First-principles data

crystal	symmetry	theory	shear elastic modulus [GPa]	elastic modulus [GPa]	expt.
Fe12SbO4(PO4)7	P1	r2SCAN+U	40	104	-
BeNiF6	Pbca, #61	r2SCAN+rVV10	21	53	-
Mg3HgTe4	I-42m, #121	r2SCAN+rVV10	13	35	-
YInS2	R-3m, #166	r2SCAN+rVV10	27	69	-
Pt3Sn	P63/mmc, #194	DFT (r2SCAN)	52	146	-
Hg2CdZnS4	P-4, #81	DFT (r2SCAN)	19	52	-
MAB phase Mo2AlB2	-	DFT (PBEsol)	144	362	-
RbRu2O6	P-31m, #162	DFT (r2SCAN)	22	59	-
MgHf4C3N2	R-3m, #166	DFT (r2SCAN)	167	400	-
TaPt2	Cmcm, #63	DFT (r2SCAN)	85	231	-
Cs2PdO2	I4/mmm, #139	r2SCAN+rVV10	10	27	-
TlAl3(BO3)4	R32, #155	r2SCAN+rVV10	108	275	-
stannite copper cadmium germanium sulfide	-	DFT (r2SCAN)	30	79	-
La2Cu2In	P4/mbm, #127	DFT (r2SCAN)	21	57	-
YAuO2	R-3m, #166	DFT (r2SCAN)	28	79	-
MgGeO3 (magnesium metagermanate)	C2/m, #12	DFT (PBEsol)	70	176	-
Sr3SnH2	Cmcm, #63	r2SCAN+rVV10	21	51	-
Li8TaO6	P-1	DFT (r2SCAN)	65	162	-
Li2Mg3Hg3SiS9	Cm	DFT (r2SCAN)	17	46	-
Mn2InTaO6	R3	r2SCAN+U	71	189	-
NiTeSe	Pmn21	r2SCAN+D4	41	103	-
CrTaO4 (chromium(III) tantalate)	Pbcn, #60	DFT (r2SCAN)	126	326	CrTaO4 (alloy, P42/mnm): shear modulus 107 GPa, Young's modulus 268 GPa
FeRuGe3	P-4c2, #116	DFT (r2SCAN)	89	224	-
TiWO5	Cc	DFT (r2SCAN)	31	73	-